First-principles data

1. orthorhombic NbSnHf2O8 [Amm2, orthorhombic]: DFT-PBEsol volume 11.1 Å³/atom
2. tetragonal PdPtNi2 [P4/mmm, tetragonal]: MACE-MPA-0 (machine-learned potential) volume 13.3 Å³/atom
3. tetragonal SrGe2 [I4/mmm, tetragonal]: DFT-PBE energy of formation -0.18 eV/atom
4. tetragonal NiLa2SiO6 [P4/mmm, tetragonal]: DFT-r2SCAN (remark: not the ground state) density of states within about 0.2 eV of the Fermi level 0.121 states/eV per atom, spin polarisation near the Fermi level -69.46 %, largest spin moment on one atom 1.489 μB
5. tetragonal TiO2 [P42/nmc, tetragonal], external pressure of 16 GPa: PBEsol+U hole mass (harmonic mean over directions) 1.087 m_e; vs measured: TiO2 (anatase, I41/amd) at ambient pressure: hole mass = 0.8 m_e (298 K)
6. siderite (FeCO3): SevenNet-0 (machine-learned potential) volume 10.2 Å³/atom; vs measured: volume = 9.76 Å³/atom (diffraction)
7. trigonal Sn4Si3C [P3m1, trigonal]: SevenNet-l3i5 (machine-learned potential) bulk modulus 57 GPa
8. rhombohedral Ga3In2P5 [R3m, rhombohedral]: MACE-MPA-0 (machine-learned potential) (remark: without LO-TO splitting) top optical phonon 355 cm-1
9. CaPbZrHfO6 [I-4], on the lattice of SrPbZrHfO6: DFT-PBEsol mean distance to the nearest neighbour 2.182 Å, mean distance from the Ca site to its 8 nearest neighbours 2.668 Å
10. hexagonal SnTi2 [P63/mmc, hexagonal], external pressure of 5 GPa: revPBE (remark: doubtful) density of states within about 0.2 eV of the Fermi level 0.489 states/eV per atom
11. stishovite (SiO2), -3.6% [110] uniaxial strain: DFT (LDA) energy relative to the unstrained cell 21.15 meV/atom, uniaxial stress, positive in tension -25.75 GPa
12. hexagonal ReSnS2Se2 [P-6m2, hexagonal]: PBE+D3(BJ) energy of formation -0.13 eV/atom
13. rhombohedral Ga4InP5 [R3m, rhombohedral], external pressure of 0.5 GPa: DFT-PBEsol change in volume -0.611 %
14. rhombohedral AlInO3 [R32, rhombohedral], +1.6% isotropic strain within the (11-20) plane: DFT-PBEsol lattice constant a 5.238 Å, lattice constant c 13.83 Å, density 5.841 g/cm³, mean distance to the nearest neighbour 1.976 Å, shortest distance from Al to its first shell of neighbours 1.916 Å, longest distance from Al to its first shell of neighbours 2.010 Å
15. SnMgO2 [P4mm]: DFT-PBEsol (remark: doubtful: it includes the strain energy of another functional's geometry) energy of formation -1.80 eV/atom
16. rhombohedral GaBi2ScO6 [R-3, rhombohedral]: MACE-MPA-0 (machine-learned potential) volume 13.4 Å³/atom
17. SnMg2Br6, freestanding sheet, ε_biax = -1.5% in plane: HSE06@PBE calculated smallest direct gap 4.052 eV
18. B2 AlRh: DFT-PBE density of states within about 0.2 eV of the Fermi level 0.262 states/eV per atom, shear modulus (Hill average) 89.34 GPa, Young's modulus (Hill average) 232.4 GPa, elastic constant C11 283.0 GPa, elastic constant C12 149.8 GPa, elastic constant C44 108.7 GPa
19. monoclinic Ni3Pd2PtSi3 [Pm, monoclinic]: r2SCAN+rVV10 density of states within about 0.2 eV of the Fermi level 0.225 states/eV per atom
20. monoclinic Ge4SSe2Te [Pm, monoclinic], Pm ordering, 44% unlike pairs: PBE0@PBE calculated band gap 1.65 eV
21. ZnSiN2 [P3m1]: DFT (LDA) (remark: without LO-TO splitting) top optical phonon 1018 cm-1
22. hexagonal HfSe [P-6m2, hexagonal]: DFT-PBEsol lowest optical phonon at the zone centre (negative if imaginary) 213.8 cm⁻¹
23. W3MoS2Se6 [P3m1], +1.2% uniaxial strain along [11-20]: PBE+D3(BJ) volume 19.3 Å³/atom
24. cubic FeInO3 [Pm-3m, cubic], lattice fixed to that of LaFeO3: DFT-PBE mean distance to the nearest neighbour 2.096 Å, mean distance from the In site to its 12 nearest neighbours 2.738 Å